| compound | symmetry | system | functional | remark | result | experiment |
|---|---|---|---|---|---|---|
| CdPb<sub>2</sub>Se<sub>3</sub> | Immm, No. 71 | - | PBE | doubtful: the gap is so narrow that the bands may be inverted | direction-averaged hole mass m<sub>h</sub> (harmonic mean) 0.237 m_0 | - |
| Sc | Im-3m | - | r2SCAN | - | C44 26.13 GPa; Hill-averaged Poisson ratio 0.384 | Sc (P63/mmc): Poisson's ratio 0.279 (polycrystal, 295 K) |
| K<sub>2</sub>Li<sub>8</sub>NbO<sub>10</sub>Sb | P1, No. 1 | - | r2SCAN | doubtful: it includes the strain energy of another functional's geometry | ΔH<sub>f</sub> -2.21 eV per atom | - |
| Al<sub>12</sub>ScTi<sub>3</sub> | P4mm, No. 99 | - | PBE | - | mean atomic volume 16.2 A^3/atom | - |
| Ga<sub>2</sub>In<sub>2</sub>P<sub>3</sub>Sb | Amm2, No. 38 | - | PET-OMat-S (machine-learned potential) | - | mean atomic volume 25.8 A^3/atom | - |
| AlB2 | P6/mmm | - | r2SCAN | - | DOS at E<sub>F</sub> 0.117 states/eV per atom | - |
| TaAs (tantalum arsenide) | Fm-3m, No. 225 | - | MACE-MPA-0 (machine-learned potential) | - | ΔH<sub>f</sub> 0.04 eV per atom | - |
| BaS (barium sulphide) | P6<sub>3</sub>/mmc, No. 194 | initialized in the wurtzite phase | r2SCAN | - | mean atomic volume 40.0 A^3/atom | BaS (Fm-3m): volume 32.58 Å³/atom (diffraction) |
| Al<sub>4</sub>BGaN<sub>6</sub> | P3m1, No. 156 | - | PBEsol | - | m<sub>e</sub>* 0.32 m_0 | - |
| Fe2PtNi | Pmmm | +2.4% uniaxial strain along [010] | LDA | - | net magnetization 1.56 Bohr magnetons per atom | - |
| AsCd<sub>2</sub>RbTe | I-4m2, No. 119 | - | PBE+D3(BJ) | doubtful: it includes the strain energy of another functional's geometry | ΔH<sub>f</sub> -0.23 eV per atom | - |
| B1 zirconium mononitride | - | under biaxial strain of +2.4% in the (001) plane | rSCAN | - | mean density of states in a window of roughly ±0.2 eV centred on E<sub>F</sub> 0.334 states/eV per atom; avg. Fermi velocity v<sub>F</sub> 10.05 10⁵ m/s; E<sub>strained</sub> − E<sub>unstrained</sub> 24.03 meV/atom; mean in-plane stress (negative in compression) 12.85 GPa | - |
| AsGaNSb | Pmm2, No. 25 | - | PBE+D3(BJ) | - | ΔH<sub>f</sub> 0.24 eV per atom | - |
| NiAl (nickel monoaluminide) | R-3m, No. 166 | CuPt-type before relaxation | MEAM (force field) | - | bulk modulus B 137 GPa | NiAl (Pm-3m): bulk modulus 166 GPa |
| AsO<sub>8</sub>TaY<sub>2</sub> | Cm, No. 8 | - | PBE | doubtful | direction-averaged hole mass m<sub>h</sub> (harmonic mean) 3.201 m_0 | - |
| alpha-tin | Fd-3m, No. 227 | - | SevenNet-0 (machine-learned potential) | - | polycrystalline shear modulus in the Voigt-Reuss-Hill approximation 11.89 GPa; VRH Young's modulus 32.20 GPa; C11 49.97 GPa; C12 30.14 GPa; C44 13.43 GPa; Hill-averaged Poisson ratio 0.354 | C11 70 GPa (inelastic neutron scattering data), C12 29.3 GPa (gray tin), C44 36 GPa (gray tin (α), single crystal); Sn (I41/amd): shear modulus 18.4 GPa (cast), Young's modulus 50 GPa (293 K, annealed), Poisson's ratio 0.36 |